Computed values

r2SCAN predicts that CaRh2O4 (Pnma, #62) has a bulk elastic modulus of 203 GPa.
r2SCAN predicts that Ti4W2O (Fd-3m, #227) has a bulk elastic modulus of 188 GPa.
r2SCAN predicts that Sc6Al2O (Fm-3m) has a bulk elastic modulus of 84 GPa.
r2SCAN predicts that Nb7C3 (P63, #173) has a bulk elastic modulus of 225 GPa.
PBEsol gives CuZn2GaO4 (Pmn21, #31) a bulk elastic modulus of 125 GPa.
r2SCAN gives Ti2GaN (R-3m, #166) a bulk elastic modulus of 168 GPa. Measurements on Ti2GaN (hexagonal) find a bulk modulus of 189 GPa (from compression to about 50 GPa).
r2SCAN gives NaMgZnAlS4 (I-4) a bulk elastic modulus of 57 GPa.
r2SCAN predicts that Na3CuTa4O12 (Pm, #6) has a bulk elastic modulus of 146 GPa.
r2SCAN predicts that corundum-type Ti2O3 (R-3c, #167) has a bulk elastic modulus of 231 GPa. Measurements on Ti2O3 (R-3c) find a bulk modulus of 206 GPa (powder, synchrotron X-ray diffraction in a diamond anvil cell).
r2SCAN gives YScO3 (R3c, #161) a bulk elastic modulus of 157 GPa.
r2SCAN predicts that Mg2SnO4 (P4122) has a bulk elastic modulus of 147 GPa.
r2SCAN gives LuRu2Ga (Fm-3m, #225) a bulk elastic modulus of 170 GPa.
r2SCAN predicts that Hf2IrZn (Fm-3m, #225) has a bulk elastic modulus of 168 GPa.
r2SCAN gives Nb2CP (P63/mmc) a bulk elastic modulus of 233 GPa.
r2SCAN predicts that ScTaNi2Al2 (Cmc21, #36) has a bulk elastic modulus of 154 GPa.
r2SCAN predicts that YNi2Si2 (Pbcm, #57) has a bulk elastic modulus of 145 GPa.
r2SCAN gives Er2Ta3Ir15 (P4/mmm, #123) a bulk elastic modulus of 294 GPa.
r2SCAN predicts that LaReN2 (P4/mmm, #123) has a bulk elastic modulus of 196 GPa.
r2SCAN gives Hf5Zr4 (P63/mcm, #193) a bulk elastic modulus of 106 GPa.
r2SCAN predicts that V2ReCo (P42/mmc, #131) has a bulk elastic modulus of 254 GPa.
r2SCAN predicts that TaNb6W3 (P21/m) has a bulk elastic modulus of 213 GPa.
r2SCAN gives ScTi3V4W4B8C4 (Pmm2) a bulk elastic modulus of 279 GPa.
r2SCAN predicts that BaC6 (P63/mmc) has a bulk elastic modulus of 147 GPa.
r2SCAN predicts that Ta5Ga2N (I4/mmm, #139) has a bulk elastic modulus of 204 GPa.
r2SCAN gives Zn4In2O7 (P63/mmc) a bulk elastic modulus of 151 GPa.
r2SCAN gives Mg7Zn8In5N5S15 (Pmc21, #26) a bulk elastic modulus of 81 GPa.
r2SCAN predicts that 4H-ZnS has a bulk elastic modulus of 78 GPa. Measurements on ZnS (β, F-43m) find a bulk modulus of 76.6 GPa.
r2SCAN predicts that D022 NbAl3 has a bulk elastic modulus of 136 GPa.
r²SCAN+rVV10 predicts that Y2HTe (P63mc, #186) has a bulk elastic modulus of 63 GPa.
r2SCAN gives Mn5Co4B2 (I41/amd, #141) a bulk elastic modulus of 195 GPa.
r2SCAN gives Nb6Ga3N2 (P-31m) a bulk elastic modulus of 183 GPa.
r²SCAN+rVV10 gives Sr4Cd4SbAs3F4 (P4mm, #99) a bulk elastic modulus of 54 GPa.